Simulation summary

According to DFT-r2SCAN, Al7Ag4Ba3 in C2/m, monoclinic has a volume of 24.7 Å³/atom. At the DFT-HSE06 level, CrAcTeO6 in P312, trigonal shows a sizes of the largest moments within atomic spheres (Cr) of 2.46 μB. According to DFT-r2SCAN, SnInSc6 in P4/mmm, tetragonal has an interband ε2 (3 eV) of 8.8 and an interband ε2 (5 eV) of 9.1. According to DFT-r2SCAN, Ta3C in Pmmn has a mean Bader basin volume (Ta) of 16.4 Å³ and a mean Bader basin volume (C) of 11.1 Å³. At the r2SCAN+rVV10 level, ZrUSrS6 in P-31c, trigonal shows a field gradient Vzz (Sr) of 0.21 ×10²¹ V/m², a field gradient's asymmetry (Sr) of 0.00, a quadrupole coupling size (Sr) of 1.55 MHz, a highest NQR line (Sr) of 0.258 MHz, a field gradient Vzz (U) of -5.58 ×10²¹ V/m² and a field gradient's asymmetry (U) of 0.00. According to DFT-r2SCAN, ZrMgSc2N in P4/mmm, tetragonal has a mean Bader charge (Sc) of 1.18 e, a mean Bader charge (Mg) of 0.82 e, a mean Bader charge (Zr) of -1.05 e and a mean Bader charge (N) of -2.14 e. At the DFT-r2SCAN level, PtV3Nb2 in P63/mmc, hexagonal shows a states at the Fermi level of 0.95 per eV per atom. According to DFT-r2SCAN, AlAg2SrSi in Imm2, orthorhombic has an interband ε2 (0.5 eV) of 19, an interband ε2 (0.75 eV) of 11, an interband ε2 (1 eV) of 11, an interband ε2 (1.25 eV) of 9.2, an interband ε2 (1.5 eV) of 12 and an interband ε2 (2 eV) of 14. At the DFT-r2SCAN level, Sn2Mg3Ca in C2/m, monoclinic shows a resistivity times mean free path along worst axis of 229 ×10⁻¹⁶ Ω m². At the r2SCAN+rVV10 level, C18H12N6NiS4 in P-1 shows a volume of 12.2 Å³/atom. When C18H12N6NiS4 (P-1) is measured, the volume is 12.39 Å³/atom (15 K, diffraction). According to r2SCAN+rVV10, La4SiTe2Se in P2/m, monoclinic has a width of hyperbolic range of 0.00 eV and a mean interband ε2 from 800 to 2500 nm of 6.7. According to DFT-r2SCAN, IrCrSc2O8 in Cmmm, orthorhombic has a computed band gap of 0.00 eV. According to DFT-r2SCAN, Mo2V in I4/mmm, tetragonal (remark: metallic, and in good metals electrons carry most of the heat) has an electronic thermal conductivity by Wiedemann Franz at 300 K of 150 W/(m K), a bulk over shear modulus of 2.42, a longitudinal sound speed of 6.52 km/s, a transverse sound speed of 3.36 km/s, a mean sound speed of 3.76 km/s, a Debye temperature of 457 K and a minimum lattice thermal conductivity of 1.2 W/(m K). At the DFT-r2SCAN level, AgMg4Y in P-62m, hexagonal shows a unscreened plasma energy of free electrons of 3.67 eV, a least unscreened plasma energy over polarisations of 2.97 eV, a lowest plasmon of 10.55 eV, a plasmonic quality −ε1/ε2 at 633 nm of 0.62, a sunlight absorbed by an opaque piece of 31 % and a daylight through a 10 nm film of 27 %. According to DFT-r2SCAN, NiRh5Zn4 in P4/mmm has a field gradient Vzz (Ni) of -0.42 ×10²¹ V/m², a field gradient's asymmetry (Ni) of 0.00, a quadrupole coupling size (Ni) of 1.63 MHz and a highest NQR line (Ni) of 0.815 MHz. At the r2SCAN+rVV10 level, BiLa2Tl3Te6 in C2/m, monoclinic shows a band centre from the valence band top (filled shells, Te 5p) of -2.11 eV. According to r2SCAN shifted to the HSE06 gap, CaCeB2O6 in R-3, rhombohedral has a refractive index at 589 nm (across c) of 1.96 and a refractive index at 589 nm (along c) of 1.84. According to DFT-r2SCAN, Mg2CaAs2 in P-3m1, trigonal has an elastic constant (C11) of 113 GPa, an elastic constant (C12) of 35.5 GPa, an elastic constant (C13) of 26.1 GPa, an elastic constant (C33) of 96.0 GPa, an elastic constant (C44) of 43.4 GPa and an elastic constant (C14) of -0.3 GPa. At the r2SCAN+rVV10 level, In2TeCl in Pmmn, orthorhombic shows a volume of 30.1 Å³/atom. At the DFT-r2SCAN level, BaZnO2 in R-3m shows a mean electron mass of 0.61 m_e. At the r2SCAN+rVV10 shifted to the HSE06 gap level, Sr5As3H in P63/mcm, hexagonal shows a refractive index at 589 nm (across c) of 3.39 and a refractive index at 589 nm (along c) of 3.12. According to DFT-r2SCAN, SrPbGeO5 in C2/c has a nearest neighbours (Ge–O) of 1.76 Å, a nearest neighbours (Pb–O) of 2.04 Å and a nearest neighbours (Sr–O) of 2.41 Å. At the DFT-r2SCAN level, TiIr6Al5 in Immm shows an electrons per atom (filled shells, Ti 3d) of 2.8, a band centre from the Fermi level (filled shells, Ti 3d) of -3.76 eV, an electrons per atom (filled shells, Ir 5d) of 8.1, a band centre from the Fermi level (filled shells, Ir 5d) of -3.92 eV, an electrons per atom (filled shells, Al 3p) of 2.2 and a band centre from the Fermi level (filled shells, Al 3p) of -5.33 eV. At the r2SCAN+rVV10 level, InLa5Te4 in I4/m, tetragonal shows a plasma frequency of 2.91 eV, a rms Fermi velocity of 5.03 ×10⁵ m/s, a resistivity times mean free path of 30.1 ×10⁻¹⁶ Ω m², a lowest plasma frequency of 2.73 eV, a highest plasma frequency of 3.24 eV and a resistivity times mean free path along best axis of 24.6 ×10⁻¹⁶ Ω m². According to r2SCAN+U, PaMn2Rb3O8 in C2, monoclinic has a computed band gap of 0.89 eV. At the r2SCAN+rVV10 level, PuZnKTe3 in Cmcm, orthorhombic shows an energy above hull of 9 meV/atom, a cohesive energy of 3.44 eV/atom, a density of 6.06 g/cm³ and a formation energy with spin-orbit coupling of -1.118 eV/atom. According to DFT-r2SCAN, AlAu4Y2 in R-3m, rhombohedral has a resistivity times mean free path along worst axis of 22.7 ×10⁻¹⁶ Ω m². According to r2SCAN+rVV10, SrLiBr3 in C2/c, monoclinic has a nearest neighbours (Li–Br) of 2.44 Å and a nearest neighbours (Sr–Br) of 2.97 Å. According to DFT-r2SCAN, PtNi3O in Pm-3m, cubic has a quadrupole coupling size (O) of 0.064 MHz and a highest NQR line (O) of 0.019 MHz. At the DFT-r2SCAN level, Mo4Ta3Hf in P4/mmm, tetragonal shows a states at Fermi level with spin-orbit coupling of 0.98 per eV per atom. At the DFT-r2SCAN level, ZnBaP2 in I4/mmm, tetragonal shows a computed band gap of 0.00 eV. At the DFT-r2SCAN level, Y3TiO8H3 in P21/m, monoclinic shows an electron density of states mass of 7.3 m_e, an effective density of conduction states at 300 K of 4.9e+20 per cm³, a distance to the next conduction band of 0.00 eV, a hole mass of 2.6 m_e, a hole density of states mass of 6.5 m_e and an effective density of valence states at 300 K of 4.1e+20 per cm³.